Simulation summary

We ran HSE12s on an Ir dopant on a Pt site (Ir_Pt) in L10 MnPt (1 in every 16 substituted) (remark: doubtful: the run may have ended in a false, metastable or unconverged electronic or spin state) and found that its DOS near E_F (about ±0.4 eV) is 0.283 states/eV per atom and its largest atomic spin magnetic moment is 4.414 μ_B. When a neutral Ag vacancy (site 1 of 3) in Ag6Zn6Sn (C2/m) (26-atom cell) is calculated with optB88-vdW, the DOS near E_F (about ±0.4 eV) is 0.296 states/eV per atom. We ran r²SCAN on a neutral In monovacancy (V_In) (site 3 of 4) in Ga2In9Mg (No. 123) (cell size N_atoms = 24) and found that its DOS near E_F (about ±0.4 eV) is 0.442 states/eV per atom. We ran GGA-PBEsol on a neutral Cu vacancy (next to 2 Cu) in La3PdCu3 (Imm2) (35-atom cell) and found that its DOS near E_F (about ±0.4 eV) is 0.882 states/eV per atom. We ran HSE06 on RuNi3InSi7 (P1) (close pair) and found that its DOS near E_F (about ±0.4 eV) is 0.209 states/eV per atom. We ran r²SCAN on NiPt3Se8 (No. 166) and found that its DOS near E_F (about ±0.4 eV) is 0.192 states/eV per atom. We ran GGA-PBEsol on a Pb dopant on a Bi site (Pb_Bi) in BiGaPt5 (No. 123) (1 in every 4 substituted) and found that its DOS near E_F (about ±0.4 eV) is 0.421 states/eV per atom. When Ru substituting for Co (site 3 of 5) in Fe7Co5PdNi (P4mm) (20% Ru) is calculated with rMS-RPBEl, the DOS near E_F (about ±0.4 eV) is 0.753 states/eV per atom, the spin polarization around the Fermi energy is -40.65 %, the total spin moment per cell is 27.4 μ_B and the largest atomic spin magnetic moment is 2.973 μ_B. We ran HSE06 on a Ge dopant on an As site (Ge_As) (site 4 of 4) in AlAs4Ga5N2 (No. 8) (1 in every 12 substituted) and found that its DOS near E_F (about ±0.4 eV) is 0.064 states/eV per atom. When a neutral Co-on-B antisite in MgCoB (P4/nmm) (24-atom cell) is calculated with r²SCAN, the DOS near E_F (about ±0.4 eV) is 0.422 states/eV per atom, the spin polarization around the Fermi energy is -33.96 %, the total spin moment per cell is 3.18 μ_B and the largest atomic spin magnetic moment is 1.830 μ_B. We ran LDA on Ta2PdSe6 (C2/m) and found that its DOS near E_F (about ±0.4 eV) is 0.190 states/eV per atom. We ran LDA on Y6AsS5 (C2/m) and found that its DOS near E_F (about ±0.4 eV) is 0.417 states/eV per atom. When a neutral O vacancy (next to 1 Fe and 1 Li) in LiFePb2O6 (R3) (40-atom cell) is calculated with HSE06, the DOS near E_F (about ±0.4 eV) is 0.030 states/eV per atom, the spin polarization around the Fermi energy is -35.55 %, the total spin moment per cell is 8 μ_B and the largest atomic spin magnetic moment is 3.109 μ_B. When a neutral Ni vacancy (next to 2 Ir, 2 Ni and 6 Si) in Ir3Ni5Si8 (Cm) (32-atom cell) is calculated with TM, the DOS near E_F (about ±0.4 eV) is 0.257 states/eV per atom. When TaNi4Cu (F-43m) is calculated with GGA-PBEsol, the DOS near E_F (about ±0.4 eV) is 0.710 states/eV per atom. We ran GGA-PBEsol on AlCo2Ti (No. 123) and found that its DOS near E_F (about ±0.4 eV) is 0.704 states/eV per atom, its spin polarization around the Fermi energy is 14.86 % and its largest atomic spin magnetic moment is 0.373 μ_B. In experiments on AlCo2Ti (Fm-3m), the ordered moment is 0.35 μB (for Co). We ran GGA-PBEsol on a neutral Zn monovacancy (V_Zn) (next to 12 Zn) in AgHfZn14 (No. 38) (cell size N_atoms = 32) and found that its DOS near E_F (about ±0.4 eV) is 0.323 states/eV per atom. We ran r²SCAN on Cu substituting for Ag (site 1 of 3) in SrAg6As2 (P4/mmm) (1 in 24) and found that its DOS near E_F (about ±0.4 eV) is 0.296 states/eV per atom. When Cd substituting for Al (site 3 of 3) in FeCo6Al5 (C2/m) (1 in 15) is calculated with GGA-PBEsol, the DOS near E_F (about ±0.4 eV) is 0.526 states/eV per atom, the spin polarization around the Fermi energy is 10.86 %, the total spin moment per cell is 15.14 μ_B and the largest atomic spin magnetic moment is 2.733 μ_B. When a neutral Ca-on-La antisite defect (Ca_La) (site 1 of 2) in Ag5CaLa4 (No. 123) (cell size N_atoms = 40) is calculated with r²SCAN, the DOS near E_F (about ±0.4 eV) is 0.854 states/eV per atom. When IrRh4Al5 (P4/mmm) is calculated with LDA, the DOS near E_F (about ±0.4 eV) is 0.324 states/eV per atom. We ran r²SCAN on Sc2LiGa2 (P4/mbm) and found that its DOS near E_F (about ±0.4 eV) is 0.683 states/eV per atom. When a Li dopant on an Al site (Li_Al) (site 2 of 3) in Al5Mo (No. 182) (Li doping level: 2.5%) is calculated with r²SCAN+D3(BJ), the DOS near E_F (about ±0.4 eV) is 0.204 states/eV per atom. When Ti substituting for Hf in HfMoFe4 (F-43m) (1 in 4) is calculated with TM, the DOS near E_F (about ±0.4 eV) is 1.263 states/eV per atom, the spin polarization around the Fermi energy is 11.01 %, the total spin moment per cell is 29.24 μ_B and the largest atomic spin magnetic moment is 1.959 μ_B. We ran r²SCAN on the neutral P self-interstitial (P_i) in BPPt6Sr2 (No. 166) (cell size N_atoms = 30) and found that its DOS near E_F (about ±0.4 eV) is 0.366 states/eV per atom. When a Bi dopant on a Mo site (Bi_Mo) in MoS2Se2V (No. 187) (1 in every 4 substituted) is calculated with r²SCAN+D3(BJ), the DOS near E_F (about ±0.4 eV) is 0.420 states/eV per atom, the spin polarization around the Fermi energy is 9.30 %, the total spin moment per cell is 5.959 μ_B and the largest atomic spin magnetic moment is 1.246 μ_B. When an Au dopant on a W site (Au_W) in Rh3W (No. 194) (1 in every 6 substituted) is calculated with r²SCAN, the DOS near E_F (about ±0.4 eV) is 0.837 states/eV per atom. When a neutral Al monovacancy (V_Al) in AlCu2Te4Zn (No. 121) (cell size N_atoms = 32) is calculated with HSE06, the DOS near E_F (about ±0.4 eV) is 0.455 states/eV per atom. We ran r²SCAN on an Au dopant on a vanadium site (Au_V) in B2 RuV (No. 221) (1 in every 16 substituted) and found that its DOS near E_F (about ±0.4 eV) is 1.197 states/eV per atom. When Zr2NbMoS8 (Imm2) is calculated with LDA, the DOS near E_F (about ±0.4 eV) is 0.374 states/eV per atom. We ran MVS on Ga substituting for V in MoVSe2Te2 (P-6m2) (1 in 4) and found that its DOS near E_F (about ±0.4 eV) is 0.478 states/eV per atom, its spin polarization around the Fermi energy is 27.29 % and its largest atomic spin magnetic moment is 1.204 μ_B. When a neutral Nb monovacancy (V_Nb) (13-fold site) in FeNb6Sn2 (No. 157) (cell size N_atoms = 27) is calculated with HSE06, the DOS near E_F (about ±0.4 eV) is 0.522 states/eV per atom.